Calculated properties

According to r2SCAN+U, LiAg₂CoF₆ (I4/m, #87) (spin-unpolarized) has a ΔH_f of -1.99 eV atom⁻¹. At the vdW-DF3-opt2 level, Zn2PtTe2I4 (P-3m1) shows a ΔH_f of -0.42 eV atom⁻¹. At the r2SCAN+rVV10 level, Ti₅MoAu₂ (P4̄m2, #115) shows a ΔH_f of -0.34 eV atom⁻¹. At the r2SCAN level, ScRe₄Si₂ (Cmmm, #65) shows a ΔH_f of -0.38 eV atom⁻¹. According to vdW-DF3-opt2, PbBiAsTe (P4/mmm, #123) has a ΔH_f of -0.09 eV atom⁻¹. At the r2SCAN+rVV10 level, Li2CuP (F-43m) shows a ΔH_f of -0.55 eV atom⁻¹. At the r2SCAN level, HfRhGe (P6̄2m, #189) shows a ΔH_f of -0.93 eV atom⁻¹. According to r2SCAN, NiF₃ (nickel(III) fluoride) (R3̄, #148) has a ΔH_f of -1.95 eV atom⁻¹. According to HSE06, Na₂Ca₃AuSb₃ (Amm2, #38) has a ΔH_f of -0.88 eV atom⁻¹. According to r2SCAN, NaCdP (P4/nmm) has a ΔH_f of -0.42 eV atom⁻¹. According to r2SCAN+rVV10, HfOCl₂ (Immm, #71) has a ΔH_f of -2.63 eV atom⁻¹. At the r2SCAN+rVV10 level, Be₂Os(CN)₆ (Immm, #71) shows a ΔH_f of -0.17 eV atom⁻¹. At the r2SCAN level, Ca2NiN2 (I4/mmm) shows a ΔH_f of -0.85 eV atom⁻¹. According to r2SCAN+rVV10, Na2Sb2B2O7 (P-3m1) has a ΔH_f of -2.03 eV atom⁻¹. According to r2SCAN, Ge₄Ir₂S₅ (Cmc2₁, #36) has a ΔH_f of -0.50 eV atom⁻¹. At the rev-vdW-DF2 level, Mg₂Al₂Se₅ (P3̄m1, #164) shows a ΔH_f of -1.05 eV atom⁻¹. According to PBE+D3, NbO2Cl (Pnma) has a ΔH_f of -2.26 eV atom⁻¹. At the r2SCAN level, Ta₃Ru₄Ga (Im3̄m, #229) shows a ΔH_f of -0.43 eV atom⁻¹. At the r2SCAN+rVV10 level, CsYCdSe3 (Cmcm) shows a ΔH_f of -1.61 eV atom⁻¹. At the r2SCAN level, 2H-lead diiodide (P3̄m1, #164) shows a ΔH_f of -0.77 eV atom⁻¹. Experimentally, PbI2 (P-3m1) has a formation enthalpy of -175 kJ/mol (298 K). At the r2SCAN level, KInF₃ (P1̄, #2) shows a ΔH_f of -2.70 eV atom⁻¹. At the HSE06 level, ZnSeO₃ (zinc selenite) (Pnma, #62) shows a ΔH_f of -1.05 eV atom⁻¹. As measured, ZnSeO3 (phase not stated) has a formation enthalpy of -155.9 kcal/mol (298 K). At the r2SCAN level, AgReO₄ (silver(I) perrhenate) (Cmcm, #63) shows a ΔH_f of -1.39 eV atom⁻¹. In the lab, AgReO4 (I41/a) shows a formation enthalpy of -735.8 kJ/mol (evaluated thermochemical data). At the r2SCAN+rVV10 level, CsNaSe (P4/nmm) shows a ΔH_f of -1.34 eV atom⁻¹. According to rev-vdW-DF2, defect chalcopyrite CdIn2Te4 (I-4) has a ΔH_f of -0.33 eV atom⁻¹. At the r2SCAN level, Sc₃TaC₂ (R3̄m, #166) shows a ΔH_f of -0.61 eV atom⁻¹. At the r2SCAN+rVV10 level, CaBr2 (Pbcn) shows a ΔH_f of -2.29 eV atom⁻¹. As measured, CaBr2 (Pnnm) has a formation enthalpy of -682.8 kJ/mol. According to HSE06, YHSe (P6̄m2, #187) has a ΔH_f of -1.63 eV atom⁻¹. At the HSE06 level, LiGeS (P3̄m1, #164) shows a ΔH_f of -0.82 eV atom⁻¹. According to r2SCAN+D4, AlGeTe₃ (C2/m, #12) has a ΔH_f of -0.30 eV atom⁻¹. According to r2SCAN+rVV10, Pd₄S (tetrapalladium sulfide) (P4̄2₁c, #114) has a ΔH_f of -0.23 eV atom⁻¹. As measured, it has a formation enthalpy of -16.5 kcal/mol (298 K). According to r2SCAN+rVV10, ScTaO₂F₄ (Amm2, #38) has a ΔH_f of -3.69 eV atom⁻¹.